Task: estimate the DD-r2SCANH result for lead(II) bromide [P4_2/mnm].
Answer: calculated VBM–CBM gap 4.00 eV
In the lab, PbBr2 (Pnma) shows an optical gap of 3.97 eV (8 K, polarized reflectance).

Task: estimate the DFT-PBEsol result for NaMgSb [P4/nmm].
Answer: calculated VBM–CBM gap 1.01 eV

Q: What does DFT-HSE06 give for Sr2SbH [P4/nmm]?
A: The calculated VBM–CBM gap is 1.45 eV.

Task: estimate the DFT-HSE06 result for Ti2ZnGe3 [Amm2] ((100) biaxial strain, ε = -1%).
Answer: calculated VBM–CBM gap 0.00 eV

Task: estimate the GW (G₀W₀@r2SCAN) result for ordered Ga0.5Al0.5N [P-4m2] ((001) biaxial strain, ε = +0.8%) (remark: doubtful: the differences between the cells may be largely numerical noise or rounding).
Answer: calculated VBM–CBM gap 4.30 eV

Task: estimate the rVV10 result for BeS [P4/nmm].
Answer: calculated VBM–CBM gap 3.24 eV
Experiment gives BeS (F-43m) a band gap of 5.5 eV.

Task: estimate the DFT-PBEsol result for GaAl4N2P3 [I-4m2] (biaxially strained by +1.6% in the (001) plane, cell otherwise fixed).
Answer: calculated VBM–CBM gap 0.00 eV

Task: estimate the optB88-vdW result for Mn2CoSn [F-43m] (under uniaxial strain of +2.4% in the [111] direction).
Answer: calculated VBM–CBM gap 0.00 eV

Task: estimate the HISS result for Ga3BP4 [R3m].
Answer: calculated VBM–CBM gap 1.96 eV

Task: estimate the HSEsol result for MgAgAs-type ScAuSn (uniaxially strained by -3% along [001], zero transverse strain).
Answer: calculated VBM–CBM gap 0.19 eV

Q: What does DFT-HSE06 give for 4H-zinc sulphide [P6_3mc] (under uniaxial strain of -2.4% in the [11-20] direction)?
A: The calculated VBM–CBM gap is 3.36 eV.
In the lab, unstrained ZnS (4H, P63mc) shows a band gap of 3.85 eV.

Q: What does TASK give for double perovskite cesium sodium indium chloride?
A: The calculated VBM–CBM gap is 4.86 eV.
As measured, it has an optical gap of 4.9 eV (powder, UV-vis absorption).

Task: estimate the rev-vdW-DF2 result for SiSSe [Ima2].
Answer: calculated VBM–CBM gap 2.00 eV

Task: estimate the AM05 result for Nb2Pt [I4/mcm] (at 12 GPa).
Answer: calculated VBM–CBM gap 0.00 eV
Measurements on Nb2Pt (P42/mnm) at ambient pressure find a band gap of 0 eV (a metal, no gap).

Q: What does DFT (LDA) give for SrCuAsF [P4/nmm] (under +1.12% shear between [100] and [001])?
A: The calculated VBM–CBM gap is 0.00 eV.

Q: What does DFT-HSE06 give for MoRu3Cu2 [P4/mmm] (fixed MoPt3Cu2 cell)?
A: The calculated VBM–CBM gap is 0.00 eV.

Q: What does HSEsol give for ordered Mg0.75Zn0.25S0.5Se0.5 [R3m]?
A: The calculated VBM–CBM gap is 3.04 eV.

Task: estimate the DFT (LDA) result for Cs2SrMgBr6 [Fm-3m].
Answer: calculated VBM–CBM gap 3.66 eV

Task: estimate the HISS+SOC result for ordered Sn0.75Si0.25O2 [Cmmm] (fixed Sn3GeO8 cell).
Answer: calculated VBM–CBM gap 4.30 eV

Q: What does DFT (LDA) give for ordered Cs0.5K0.5O [C2/c]?
A: The calculated VBM–CBM gap is 1.89 eV.

Q: What does AM05 give for Ti3Co [Immm]?
A: The calculated VBM–CBM gap is 0.00 eV.
Measurements on Ti3Co (phase not stated) find a band gap of 0 eV (a metal, no gap).

Q: What does DFT-PBEsol give for Au6Cu [P4/mmm]?
A: The calculated VBM–CBM gap is 0.00 eV.

Task: estimate the GW (G₀W₀@PBEsol) result for Cs2Li2OIBr [I4mm].
Answer: calculated VBM–CBM gap 3.08 eV

Task: estimate the DFT-r2SCAN result for SrAgBi [I41md] (at 1 GPa).
Answer: calculated VBM–CBM gap 0.00 eV

Q: What does r2SCAN+D3(BJ)-ATM give for Fr2YInI6 [Fm-3m]?
A: The calculated VBM–CBM gap is 2.62 eV.

Task: estimate the DFT-HSE06 result for ZrNH [F-43m].
Answer: calculated VBM–CBM gap 2.71 eV

Task: estimate the DFT-HSE06 result for rock-salt NbC [Fm-3m] (+3.6% shear strain between [110] and [001]).
Answer: calculated VBM–CBM gap 0.00 eV
Measurements on unstrained NbC (Fm-3m) find a band gap of 0 eV (a metal, no gap).

Q: What does HSE06+D3(BJ) give for AsSeCl [R3m]?
A: The calculated VBM–CBM gap is 1.70 eV.

Task: estimate the DFT-HSE06 result for SrCuO2 [Cmcm] (under +2.4% shear between [010] and [001]).
Answer: calculated VBM–CBM gap 0.00 eV
In experiments on SrCuO2 (Cmcm), the optical gap is 1.42 eV (roughly, for light polarised along the Cu–O chains, at 300 K, by optical absorption and photoreflectance, on a single crystal).

Task: estimate the B3LYP result for wolframite-type gallium tantalate [P2/c] ((001) biaxial strain, ε = -1.2%).
Answer: calculated VBM–CBM gap 5.38 eV
When unstrained GaTaO4 (P2/c) is measured, the band gap is 4.61 eV (powder, diffuse reflectance).

Task: estimate the DFT-HSE06 result for YLaAl4 [F-43m].
Answer: calculated VBM–CBM gap 0.00 eV

Task: estimate the PBEsol+D3(BJ) result for MgCd3Zn3S7 [R3m] (fixed MgCd3Zn3Se7 cell).
Answer: calculated VBM–CBM gap 1.14 eV